Simulation summary

Crystal  Symmetry  System  Functional  Remark  Result  measured
NiPdY4(001) slab  C2/c, no. 15  d_slab = 7.7 Å  AM05  -  work function 2.48 eV  -
ordered Mg0.5Zn0.5S0.875Se0.125  Pm, no. 6  N_S center (site 5 of 7), 1 in every 14 substituted  r2SCAN  -  lattice constant a 6.761 Å; lattice constant b 3.858 Å; lattice constant c 12.76 Å; mean distance from the doped site to its 4 nearest neighbours 2.017 Å; change in volume per atom -3.288 %  -
SrTa4O11  P6322  Nb substituting for Ta (site 2 of 2), 1 in 8  MS0  doubtful: it includes the strain energy of another functional's geometry  substitution energy 0.36 eV  -
Be2BO3F  R-3c, no. 167  -  PBEsol+D3(BJ)  -  theoretical widest gap near the Fermi level 6.354 eV; theoretical gap between filled and empty levels 6.354 eV  -
MoPt3Ni3  P63/m  (0001) surface, 10.7 Å film  vdW-DF2  -  theoretical band gap 0.00 eV  -
RhTi2  I4/mmm, no. 139  -  HSE06  -  density of states within about 0.2 eV of the Fermi level 0.320 states/eV per atom; mean Fermi velocity 5.456 10⁵ m/s  -
InSiTe3  P-31m, no. 162  -  PET-OMat-S+D3(BJ) (machine-learned potential)  -  volume 30.6 Å³ per atom  -
ordered CdGe0.5Si0.5P2  I-4, no. 82  Sn_P center, 1 in every 20 substituted  HSE06  -  theoretical widest gap near the Fermi level 0.742 eV; theoretical gap between filled and empty levels 0.600 eV; net spin moment of the cell 1 μB; largest spin moment on one atom 0.183 μB  -
L12 Pt3Mn  Pm-3m, no. 221  Si_Mn center, 1 in every 8 substituted  PBEsol  -  substitution energy -0.19 eV  -
FeCr3  R-3m, no. 166  -  r2SCAN  without LO-TO splitting  top optical phonon 351 cm⁻¹  -
SnZrS4  C2/m, no. 12  Sn_i^0 center, 36-atom cell, μi = μi(pure element)  r²SCAN+D3(BJ)-ATM  -  defect formation energy 0.87 eV  -
Ni2Pd3(110) slab  C2/c, no. 15  d_slab = 8.2 Å  MEAM (force field)  -  surface energy 1.63 J/m²  -
RbK₂I₃  P3̄m1, no. 164  neutral antisite Rb on the K sublattice, 24-atom cell  HSE06  -  theoretical widest gap near the Fermi level 4.900 eV; theoretical gap between filled and empty levels 4.900 eV  -
AlV3Ti2  Amm2, no. 38  -  PET-MAD-S 1.6 (machine-learned potential)  -  elastic Debye temperature 379.8 K  -
Cu2YLa(110) slab  Fm-3m, no. 225  d_slab = 5.0 Å  r2SCAN  -  surface energy 0.92 J/m²  -
AlCu2Hf  P6_3/mmc, no. 194  Cu_i^0 center, 32-atom cell, μi = μi(pure element)  PET-OMAD-S (machine-learned potential)  -  defect formation energy 0.39 eV  -
PtS  P4_2/m, no. 84  Co_Pt center (site 3 of 3), with 12.5% cobalt  HSE06  -  theoretical widest gap near the Fermi level 1.069 eV; theoretical gap between filled and empty levels 1.069 eV; net spin moment of the cell 1 μB; largest spin moment on one atom 1.106 μB  undoped PtS (P42/mmc): band gap 1.4 eV (powder, diffuse reflectance)
ordered Sb2S0.5Se0.5Te2  Cm, no. 8  -  rev-vdW-DF2  -  theoretical smallest direct gap 0.288 eV  -
K3WS4  I-43m  (001) surface, 15.2 Å film  MACE-MPA-0 (machine-learned potential)  -  surface energy 0.21 J/m²  -
SnPdS(001) slab  P2_13, no. 198  d_slab = 9.2 Å  r2SCAN  -  electron affinity 4.66 eV  -
Sr3SSe2  Immm  neutral Se vacancy, 30-atom cell  r²SCAN+D4  -  theoretical widest gap near the Fermi level 2.155 eV; theoretical gap between filled and empty levels 0.395 eV  -
MoW2Ge3Si3  Cm, no. 8  v_Ge^0 center (next to 2 Ge, 2 Mo, 3 Si and 3 W), calculated in a cell of 27 atoms  PBEsol  -  density of states within about 0.4 eV of the Fermi level 0.346 states/eV per atom  -
K2BC3N3  Fdd2  As substituting for N (4-fold site), 1 in 12  HSE06  -  lattice constant a 10.97 Å; lattice constant b 13.87 Å; lattice constant c 9.094 Å; mean distance from the doped site to its nearest neighbour 1.691 Å; change in volume per atom 4.943 %  -
Pt2TiSSe5  P3m1, no. 156  -  LDA  -  density of states within about 0.4 eV of the Fermi level 0.271 states/eV per atom  -